First-principles data

Calculations on FrScTe2 [P63/mmc] with hybrid DFT (HSE06) yield a theoretical direct band gap of 1.961 eV.
With hybrid DFT (HSE06), we obtain for MgCdZn2S4 [P-42m, #111] ((001) plane strained biaxially by +2%) a theoretical direct band gap of 3.018 eV, a strain-induced change in total energy of 3.723 meV atom⁻¹ and an average in-plane stress (tensile positive) of 1.334 GPa.
Calculations on AgSnGaF6 [P3, #143] with hybrid DFT (HSE06) yield a theoretical direct band gap of 5.276 eV.
With hybrid DFT (HSE06), we obtain for SrSn5Te6 [C2/m, #12] a theoretical direct band gap of 0.646 eV and a hole effective mass (harmonic mean over directions) of 0.096 m₀.
With DSH, we obtain for ordered AlAs0.75Sb0.25 [Pmm2, #25] (P = 6 GPa) a theoretical direct band gap of 1.445 eV.
Calculations on MgPb2SnS4 [C2/m, #12] (at the lattice parameters of MgPb2SnSe4) with HISS+SOC yield a theoretical direct band gap of 1.400 eV.
Calculations on Cd4ZnS4Te [I-4m2, #119] with hybrid DFT (HSE06) yield a theoretical direct band gap of 1.424 eV.
With DFT (LDA), we obtain for ordered GaP0.6Sb0.4 [I-4m2, #119] (at the lattice parameters of Al5P3Sb2) (remark: doubtful: the gap is so narrow that the bands may be crossed or inverted) a theoretical direct band gap of 0.105 eV.
Calculations on tetradymite-type Bi2Se2Te with HSE06+D3(BJ) yield a theoretical direct band gap of 1.061 eV. As measured, Bi2Se2Te (alloy, R-3m) has a band gap of 0.25 eV (ARPES at 10-80 K).
Calculations on YTlGeI6 [P312, #149] with hybrid DFT (HSE06) yield a theoretical direct band gap of 3.592 eV and a hole effective mass (harmonic mean over directions) of 2.373 m₀.
Calculations on Cd4S3Se [Cm] with HSEsol yield a theoretical direct band gap of 1.787 eV.
With hybrid DFT (HSE06), we obtain for K2H2S [I4/mmm, #139] a theoretical direct band gap of 4.769 eV.
With r2SCAN50, we obtain for AlB2PAs2 [Imm2, #44] (P = 15 GPa) a theoretical direct band gap of 4.104 eV.
Calculations on B2NP [P-4m2] (at 4 GPa) with DD-RSH-CAM yield a theoretical direct band gap of 2.204 eV.
With mBEEF, we obtain for Cs2FeCdC6N6 [Fm-3m, #225] (P = 4 GPa) a theoretical direct band gap of 5.365 eV.
With DFT-PBEsol, we obtain for LiAlSe2 [I4/mcm, #140] a theoretical direct band gap of 2.725 eV. Experimentally, LiAlSe2 (Pna21) has a band gap of 3.6 eV (powder, optical band gap).
With hybrid DFT (HSE06), we obtain for BaZnMgTe3 [Cmcm, #63] a theoretical direct band gap of 1.086 eV.
Calculations on Fr2NbSeCl5 [I4mm, #107] (uniaxial [001] strain of +3%) with hybrid DFT (HSE06) yield a theoretical direct band gap of 2.782 eV.
Calculations on LaVO4 [I41/a, #88] with AM05+U yield a theoretical direct band gap of 3.261 eV.
Calculations on Al3BN4 [P-43m] with sX-LDA yield a theoretical direct band gap of 4.376 eV.
With BEEF-vdW, we obtain for MgZn2Se3 [P3m1, #156] a theoretical direct band gap of 1.424 eV.
With GLLB-SC, we obtain for ordered Ga0.25Al0.75N [P-4m2, #115] ((100) plane strained biaxially by +2%) a theoretical direct band gap of 4.852 eV. Experimentally, Ga0.25Al0.75N (alloy, wurtzite, P63mc) has a band gap of 5.25 eV (film, 300 K, deep-UV photoluminescence).
Calculations on C3BrN [P21/m] with SCAN+rVV10 yield a theoretical direct band gap of 3.784 eV.
Calculations on InS [Pnnm, #58] with SCAN+rVV10 yield a theoretical direct band gap of 2.050 eV. In the lab, it shows a smallest direct gap of 2.44 eV (single crystal, 300 K, optical measurements).
With hybrid DFT (HSE06), we obtain for ordered Mg0.75Cd0.25O [R-3m, #166] a theoretical direct band gap of 3.958 eV.
With B3PW91, we obtain for ordered Sn0.125Si0.875 [Cm, #8] ((001)-plane biaxial strain: +1.6%, cell clamped out of plane) a theoretical direct band gap of 1.618 eV.
With QSGW, we obtain for GaAlInB2N5 [Cm, #8] ((001) plane strained biaxially by -2.4%) a theoretical direct band gap of 3.943 eV.
Calculations on K2Ba2BiSb [P-4m2, #115] ((100)-plane biaxial strain: -2.25%, cell clamped out of plane) with hybrid DFT (HSE06) yield a theoretical direct band gap of 1.540 eV.
With DFT (LDA), we obtain for KNaBa2Br6 [R3] (-0.75% biaxial strain in the (0001) plane) a theoretical direct band gap of 4.200 eV.
With hybrid DFT (HSE06), we obtain for In6GaAs7 [R3m, #160] a theoretical direct band gap of 0.317 eV.
With DD-RSH-CAM, we obtain for NaLi2BiCl6 [R3, #146] (at the lattice parameters of NaLi2BiBr6) a theoretical direct band gap of 6.720 eV.
Calculations on Sc2InGaN4 [P3m1, #156] with evGW0@r2SCAN yield a theoretical direct band gap of 2.539 eV.